Simulation summary

* TiPO3N (Ama2, orthorhombic): r2SCAN+D4 ΔEf -2.37 eV per atom
* SrZnO2 (I-42d, tetragonal): HSE06 calculated Eg (direct) 3.59 eV, theoretical density 5.30 g/cm^3, E_compound − E_competing phases 88 meV atom⁻¹; vs lab value: SrZnO2 (Pnma): band gap = 3.95 eV (nanostructure, optical absorption edge)
* glaserite-type K3NaCr2O8: r2SCAN V/N 15.6 A^3/atom; vs lab value: volume = 15.96 Å³/atom (diffraction)
* LiBiO2 (Pccm): r2SCAN ΔEf -1.60 eV per atom
* Cd2Os(CN)6 (P-31m, trigonal): r2SCAN, of the electrons alone, at long wavelengths linear birefringence 0.139, n 1.955
* Na2SiH6 (P-3m1, trigonal): HSE06 calculated E_gap 1.88 eV
* TlAuS2 (I-42d, tetragonal): r2SCAN+rVV10 V/N 25.0 A^3/atom
* ScPoBr (Pmmn, orthorhombic): r2SCAN+D4 V/N 32.1 A^3/atom
* Li2BeH4 (I-4, tetragonal): r2SCAN magnetic moment per atom 0.00 μ_B/atom
* Cd3S2Br2 (R-3m, rhombohedral): HSE06+D3 calculated Eg (direct) 2.36 eV, theoretical density 5.82 g/cm^3, E_compound − E_competing phases 32 meV atom⁻¹
* LiB3 (I-4m2, tetragonal): r2SCAN with independent particles and r2SCAN's gap, at long wavelengths zero-frequency birefringence at the independent-particle level 0.240, static refractive index in the independent-particle approximation 3.04
* ordered Ga0.5Al1.5O3 (R3, rhombohedral): HSE06 calculated Eg (direct) 6.96 eV, theoretical density 4.68 g/cm^3, E_compound − E_competing phases 13 meV atom⁻¹; vs lab value: Ga0.5Al1.5O3 (alloy, R-3c): band gap = 7.88 eV (film, XPS energy-loss onset)